Calculated properties

orthorhombic SnZrO₄ in No. 65, 1 + 1 superlattice by r²SCAN0 -> theoretical band gap 5.1 eV
Ni2SnTe2, sheet, two layers, turned 180°, Te over Sn by r²SCAN+D3(BJ) -> theoretical band gap 0.0 eV
Cd3Zn3Se2Te4 in Pm by GLLB-SC -> theoretical band gap 0.9 eV
rhombohedral Al₂BiGaO₆ in No. 146, 1 + 1 superlattice by B3PW91 -> theoretical band gap 4.2 eV
V2SnSb in Pmmm, 1 + 1 superlattice by PBEsol+DMFT -> theoretical band gap 0.0 eV
AlB2-type LuB₂ by MVS -> theoretical band gap 0.0 eV
trigonal ZnHg₅Se₂Te₄ in No. 156 by DFT-PBEsol -> theoretical band gap 0.0 eV
monoclinic Ca₄Ba₂SeTe₅ in No. 12 by DFT (r2SCAN) -> theoretical band gap 1.9 eV
HgGeBi2 in I-42d by hybrid DFT (HSE06) -> theoretical band gap 0.0 eV
Ca2AgN in Cmcm by HSE03 -> theoretical band gap 0.0 eV
BeMgCdSSe2 in Pmn21, 2 + 2 superlattice by GW (G0W0@HSE06) -> theoretical band gap 3.3 eV
ZrCoGe in Pnma by DFT (r2SCAN) -> theoretical band gap 0.0 eV
Bi₂Pb₂S₅, two-dimensional structure by r²SCAN+rVV10 -> theoretical band gap 1.2 eV
trigonal Cu₂NaKTe₂ in No. 164 by LC-ωPBE -> theoretical band gap 6.3 eV
monoclinic ordered GeS₀.₂₅Se₀.₇₅ in No. 6 by B3PW91 -> theoretical band gap 2.0 eV [lab value: GeS0.25Se0.75 (alloy, Pnma): band gap = 1.27 eV (nanostructure, diffuse reflectance)]
FrCsPtH2 in I4mm, 3 + 3 superlattice by hybrid DFT (HSE06) -> theoretical band gap 2.1 eV
monoclinic MoTeSeF in No. 10, 1 + 1 superlattice by DFT (r2SCAN) -> theoretical band gap 0.0 eV
orthorhombic MoAs₂ in No. 36 by PBEsol+DMFT -> theoretical band gap 0.0 eV [lab value: MoAs2 (C2/m): band gap = 0 eV (a metal, no gap)]
tetragonal AlPt₂ in No. 139 by DFT-PBEsol -> theoretical band gap 0.0 eV
TaCo2 in Fd-3m by hybrid DFT (HSE06) -> theoretical band gap 0.0 eV
PbSe2 in Pnnm by r²SCANh -> theoretical band gap 1.1 eV
cubic perovskite ZrBaO₃ by PBEsol0 -> theoretical band gap 5.4 eV [lab value: band gap = 5.3 eV (cubic perovskite)]
tetragonal Ir₂FeMnHf₄ in No. 123, 1 + 1 superlattice by PBEsol+DMFT -> theoretical band gap 0.0 eV
orthorhombic MoCrB₃ in No. 38, 1 + 1 superlattice by PBEsol+DMFT -> theoretical band gap 0.0 eV
rhombohedral AlRbAsH in No. 160 by hybrid DFT (HSE06) -> theoretical band gap 2.9 eV
cubic InPd₃ in No. 221 by DFT (LDA) -> theoretical band gap 0.0 eV
NbAsP in P2/c, 2 + 2 superlattice by hybrid DFT (HSE06) -> theoretical band gap 0.0 eV
trigonal SrAt₂ in No. 164 by PBEsol+D3 -> theoretical band gap 2.8 eV
tetragonal Bi₂Cd₂SrBaH₂ in No. 99, 1 + 1 superlattice by r²SCAN+D4 -> theoretical band gap 0.4 eV
hexagonal BiAgSr in No. 186 by DFT (LDA) -> theoretical band gap 0.0 eV
InSb2Te4, sheet, two layers, parallel, Te over Sb by r²SCAN+D3(BJ) -> theoretical band gap 0.0 eV
hexagonal NbTi in No. 187, 1 + 1 superlattice by hybrid DFT (HSE06) -> theoretical band gap 0.0 eV